Computed values

## Nb2Ti6Si7Ge in Pmmm
r²SCAN results
a: 3.604 Å
cell length b: 4.412 Å
c-axis lattice parameter: 15.11 Å
crystal density: 5.130 g cm⁻³
mean nearest-neighbour (NN) spacing: 2.596 Å
d_min(Si–first shell): 2.551 Å

## face-centered cubic palladium
WC results
N(E) within ~0.2 eV of EF: 2.134 states/eV per atom
average vF: 2.916 10⁵ m/s

## Ni2Pt3Fe in P2/m
GGA-PBEsol results
d_min(Pt–first shell): 2.600 Å
maximum first-shell bond length around platinum: 2.692 Å

## Sb2InP3 in P-6m2
MACE-MPA-0 (machine-learned potential) results
lowest Γ-point phonon frequency excluding acoustic modes (imaginary reported as negative): 57.38 cm⁻¹

## Al2Ga2InYP6 in Cm
GGA-PBEsol results
E_f: -0.45 eV per atom

## CSi2O6 in C222
GGA-PBEsol results
remark: without LO-TO splitting
top zone-centre optical mode: 1263 cm⁻¹

## Hg2SSe in P63mc
GGA-PBE results
remark: without LO-TO splitting
top zone-centre optical mode: 238 cm⁻¹

## CsLiZnF4 in P4/mmm
GGA-PBE results
average electron effective mass: 0.54 m_e

## NiPtFeMn in Pmmm, (010)-plane biaxial strain: +0.8%
SevenNet-l3i5 (machine-learned potential) results
average volume per atom: 12.7 Å³/atom

## ordered Ba0.5Sr0.5TiO3 in P4/mmm, (110)-plane biaxial strain: -2%
PET-MAD-S 1.6 (machine-learned potential) results
ΔE vs. the undeformed cell: 11.90 meV/atom
mean in-plane stress σ∥ (positive = tensile): -7.969 GPa

## zinc-blende InP in F-43m
r²SCAN results
average volume per atom: 25.8 Å³/atom
expt.: volume = 25.41 Å³/atom (diffraction)

## Y2OTe2 in P-6m2, uniaxially strained by +2% along [0001], zero transverse strain
HSE results
calculated Eg: 1.13 eV

## MnTe in P63/mmc, -1.5% biaxial strain in the (0001) plane, other dimensions held
CHGNet 0.3.0 (machine-learned potential) results
ΔE vs. the undeformed cell: 4.151 meV/atom
mean in-plane stress σ∥ (positive = tensile): -2.302 GPa

## In4Al2P3Sb3 in Cm
r²SCAN results
direction-averaged hole mass mh (harmonic mean): 0.153 m_e

## In5P2AsN2 in Cm
PET-OMAD-S (machine-learned potential) results
remark: without LO-TO splitting
top zone-centre optical mode: 524 cm⁻¹

## AlB2As3 in P-6m2
PBE+D3(BJ) results
a: 3.386 Å
c-axis lattice parameter: 21.21 Å
crystal density: 4.310 g cm⁻³
mean nearest-neighbour (NN) spacing: 2.095 Å
d_min(B–first shell): 1.955 Å
maximum first-shell bond length around boron: 2.129 Å

## CdHgTe2 in P3m1, +0.5% uniaxial strain along [11-20]
Stillinger-Weber (force field) results
remark: without LO-TO splitting
top zone-centre optical mode: 198 cm⁻¹

## GaIn2P3 in Imm2, uniaxially strained by +1.6% along [010], zero transverse strain
r²SCAN results
calculated direct band gap: 1.204 eV

## barium dioxide (BaO2) in Pnma
GGA-PBE results
calculated Eg: 3.42 eV

## CrKNa2F6 in Fm-3m
GGA-PBEsol results
E_f: -2.61 eV per atom

## MnNiAgGa in P4mm
LAK results
N(E) within ~0.2 eV of EF: 0.512 states/eV per atom
average vF: 4.442 10⁵ m/s
spin polarisation of the electronic states near the Fermi level: -31.33 %
largest local magnetic moment (spin contribution): 3.849 μB

## SnTiBa2O6 in P4mm
GGA-PBEsol results
lowest Γ-point phonon frequency excluding acoustic modes (imaginary reported as negative): 94.50 cm⁻¹
ε∞ (isotropic average): 5.133
static refractive index n(0) averaged over directions: 2.265
extraordinary minus ordinary refractive index: -0.058

## CuN2 in Cmcm, at 20 GPa
rev-vdW-DF2 results
average volume per atom: 8.2 Å³/atom

## SnGaScMgN4 in Pm
PET-OMat-S (machine-learned potential) results
lowest Γ-point phonon frequency excluding acoustic modes (imaginary reported as negative): 100.7 cm⁻¹

## ordered In0.75Ga0.25Sb in P-43m
MACE-MPA-0+D3(BJ) (machine-learned potential) results
average volume per atom: 33.1 Å³/atom

## Li6WO6 in R-3
GGA-PBE results
lowest Γ-point phonon frequency excluding acoustic modes (imaginary reported as negative): 171.4 cm⁻¹
ε∞ (isotropic average): 3.658
static refractive index n(0) averaged over directions: 1.913
extraordinary minus ordinary refractive index: 0.060

## VLaO2S in P4/mmm
LAK results
remark: not the ground state
N(E) within ~0.2 eV of EF: 0.331 states/eV per atom
spin polarisation of the electronic states near the Fermi level: 86.39 %
largest local magnetic moment (spin contribution): 1.696 μB

## GaAl5P3Sb3 in Cm
LDA results
remark: doubtful
Hill shear modulus: 33.88 GPa
VRH-averaged elastic modulus E: 87.00 GPa
Hill-averaged Poisson ratio: 0.284
empirically estimated Vickers hardness: 5.116 GPa
vL (polycrystal): 5.438 km/s
S-wave velocity of the polycrystalline material: 2.987 km/s

## PbLi2Sb2O7 in I4/mmm
GGA-PBE results
lowest Γ-point phonon frequency excluding acoustic modes (imaginary reported as negative): 47.82 cm⁻¹

## SrLiP in P-62m
LDA results
average electron effective mass: 0.34 m_e

## OsSbSe in P21/c, (001)-plane biaxial strain: +2.4%
HSE results
calculated Eg: 1.70 eV

## alpha-elemental thallium
CHGNet 0.3.0 (machine-learned potential) results
average volume per atom: 31.5 Å³/atom
expt.: volume = 28.57 Å³/atom (297 K, diffraction)